Computed values

compound, symmetry, case, method, remark, highest zone-center phonon [cm-1], experiment
Br3Zn, "C2, #5", -, GAM, without LO-TO splitting, 198, -
Cu3Ir4, "R3, #146", pressurized to 5 GPa, r²SCAN, without LO-TO splitting, 230, -
ordered CdS0.25Se0.75, "Pm, #6", -, GGA-PBEsol, without LO-TO splitting, 264, -
Cu4HgO5, "I4/m, #87", -, r²SCAN, without LO-TO splitting, 728, -
tetragonal zircon BiVO4, I41/amd, +1.6% uniaxial strain along [100], MACE-MPA-0 (machine-learned potential), without LO-TO splitting, 856, unstrained BiVO4 (I41/amd): highest zone-centre phonon = 858 cm⁻¹ (Raman)
CaPd2Sn, R-3m, +4.5% uniaxial strain along [1-100], r²SCAN, without LO-TO splitting, 219, -
Al2AuCuSe4, "I-4, #82", under +2.25% shear between [100] and [001], HSE, without LO-TO splitting, 369, -
Ge2HfNb2Ta, "I4mm, #107", -, GGA-PBEsol, without LO-TO splitting, 313, -
MoSeTe, "P-3m1, #164", using the ZrSeTe cell parameters, r²SCAN+rVV10, without LO-TO splitting, 193, -
BiIS, "P21/m, #11", -, rVV10, without LO-TO splitting, 237, "BiIS (Pnma): highest zone-centre phonon = 284 cm⁻¹ (film, Raman)"
BNiRh2Sc, "P4/mmm, #123", +1.5% (110) biaxial strain, r²SCAN, without LO-TO splitting, 565, -
C4Cr2HfSi, "P3m1, #156", -, HSE, without LO-TO splitting, 745, -
O2RbSc, "P63/mmc, #194", -, GGA-PBEsol, without LO-TO splitting, 584, -
Mo2O3, "R-3c, #167", +1% [11-20] uniaxial strain, PET-MAD-S 1.6 (machine-learned potential), without LO-TO splitting, 658, -
Ca4O12PbZr3, "Im-3m, #229", -, r²SCAN, without LO-TO splitting, 851, -
Y2In, P63/mmc, "+2.4% uniaxial strain along [1-100], other dimensions held", HSE, without LO-TO splitting, 162, -
Ag2AuMnS4, "I-42m, #121", "(001) in-plane biaxial strain of +1%, no out-of-plane cell relaxation", GGA-PBEsol, without LO-TO splitting, 388, -
NbO4Y, "P2/c, #13", +1.2% [100] uniaxial strain, HSE, without LO-TO splitting, 820, "unstrained NbO4Y (M fergusonite (monoclinic), C2/c): highest zone-centre phonon = 832 cm⁻¹ (Raman-active modes only, Raman spectroscopy)"
As2GaTi6, "P-62m, #189", -, HSE, without LO-TO splitting, 350, -
BiFTe, "P63mc, #186", -2% (0001) biaxial strain, AM05, without LO-TO splitting, 223, -
Ba4BiOP, "I4mm, #107", under +2.25% shear between [100] and [001], GGA-PBEsol, without LO-TO splitting, 290, -
chalcopyrite ZnSnAs2, I-42d, -, GGA-PBEsol, without LO-TO splitting, 239, -
2H-AlAuO2, "P63/mmc, #194", -, GGA-PBEsol, without LO-TO splitting, 773, -
ordered Hg0.8Zn0.2Se0.4Te0.6, "Imm2, #44", under +1.5% shear between [001] and [010], PET-OMAD-S (machine-learned potential), without LO-TO splitting, 183, -